Simulation summary

compound  space group  case  experiment  method  remark  result
Sn2SeTe3  P3m1, #156  -  -  optB88-vdW  -  density of states within about 0.2 eV of the Fermi level 0.548 states/eV per atom
AgF  Pm-3m  -1% biaxial strain in the (001) plane  unstrained AgF (Fm-3m): volume = 14.89 Å³/atom (diffraction)  SCAN  -  volume 13.0 Å³/atom
BaPb3  R-3m  -2% uniaxial strain along [0001]  -  DFT-LDA  -  mean transverse strain 0.579 %
intermetallic W3Ta4  R-3m, #166  -  -  PET-OMat-S (machine-learned potential)  -  formation energy 0.30 eV/atom
TaTiV2O8  Cm  -2% biaxial strain in the (001) plane  -  GGA-PBEsol  -  volume 11.7 Å³/atom
zinc-blende GaSb  F-43m, #216  +1.5% uniaxial strain along [110], other dimensions held  -  PET-MAD-S 1.6 (machine-learned potential)  -  energy relative to the unstrained cell 1.774 meV/atom; uniaxial stress, positive in tension 1.322 GPa
zirconium titanium silicide (ZrTiSi2)  Pm, #6  -  -  GGA-PBE  -  density of states within about 0.4 eV of the Fermi level 0.367 states/eV per atom
tantalum niobium carbide (TaNbC2)  P4/mmm, #123  on the lattice of TaNbN2  -  GGA-PBEsol  -  mean Fermi velocity 8.910 10⁵ m/s
Mn  Im-3m, #229  at 6 GPa  Mn (I-43m) at ambient pressure: ordered moment = 1.9 μB (for Mn)  WC  doubtful  largest spin moment on one atom 0.580 μB
strontium ruthenium tin oxide (Sr2RuSnO6)  Fm-3m, #225  -  -  MACE-MPA-0 (machine-learned potential)  -  longitudinal speed of sound in a polycrystal 6.241 km/s; transverse speed of sound in a polycrystal 3.382 km/s; elastic Debye temperature 473.7 K
Zn2ZrGeO6  R3, #146  -  -  SevenNet-l3i5 (machine-learned potential)  -  lowest optical phonon at the zone centre (negative if imaginary) 65.84 cm⁻¹
titanium molybdenum nitride (TiMoN)  C2, #5  -  -  GGA-PBE  -  density of states within about 0.4 eV of the Fermi level 0.645 states/eV per atom; energy relative to the I-4m2 order -16.52 meV/atom
Mn6CuZnN2  P4/mmm  -  -  DFT-LDA  -  spin polarisation near the Fermi level 7.10 %
stannite Cu2CdSnSe4  I-42m, #121  -  volume = 24.26 Å³/atom (diffraction)  PET-OMat-S+D3(BJ) (machine-learned potential)  -  volume 24.3 Å³/atom
magnesium copper fluoride (MgCuF4)  Cmmm, #65  -  -  GGA-PBE  -  density of states within about 0.2 eV of the Fermi level 0.554 states/eV per atom; spin polarisation near the Fermi level -100 %; largest spin moment on one atom 0.747 μB
calcium nickel oxide (Ca2Ni3O5)  Immm, #71  -  -  PBE+U  -  volume 11.6 Å³/atom
NaScBi2Sb2  Amm2  -  -  GGA-PBE  doubtful  density of states at the Fermi level 0.511 states/eV per atom
SnHgSeTe  Pmm2, #25  -  -  PBE+D3(BJ)  -  density of states within about 0.2 eV of the Fermi level 0.231 states/eV per atom; mean Fermi velocity 6.880 10⁵ m/s
HgClI  P-4m2, #115  -  -  PBE+D3(BJ)  -  computed band gap 0.74 eV
zirconium titanium oxide (ZrTiO4)  Cmmm, #65  +1% biaxial strain in the (001) plane, other dimensions held  -  GGA-PBEsol  doubtful  electron effective mass 0.90 m_e
zirconium carbide (ZrC)  Fm-3m, #225  on the lattice of TaC  unstrained ZrC (B1, Fm-3m): Young's modulus = 400 GPa; unstrained ZrC (cubic, Fm-3m): Poisson's ratio = 0.196 (polycrystal, 293 K); unstrained ZrC (face-centred cubic, Fm-3m): shear modulus = 173 GPa  PET-OMAD-S (machine-learned potential)  -  shear modulus (Hill average) 208.6 GPa; Young's modulus (Hill average) 536.1 GPa; elastic constant C11 895.5 GPa; elastic constant C12 175.9 GPa; elastic constant C44 142.4 GPa; Poisson's ratio (Hill average) 0.285
silver cadmium gallium sulfide (AgCd2GaS4)  Pmn21, #31  -  -  SCAN  doubtful: the cell isn't fully relaxed  electron effective mass 0.16 m_e
BiOF  Pbcm, #57  -  BiOF (P4/nmm): volume = 14.66 Å³/atom (diffraction)  SevenNet-l3i5+D3(BJ) (machine-learned potential)  -  volume 14.9 Å³/atom
niobium chromium silicide (NbCrSi)  P-62m, #189  -0.8% uniaxial strain along [11-20]  -  GGA-PBEsol  -  density of states within about 0.2 eV of the Fermi level 0.535 states/eV per atom; energy relative to the unstrained cell 0.827 meV/atom; uniaxial stress, positive in tension -2.312 GPa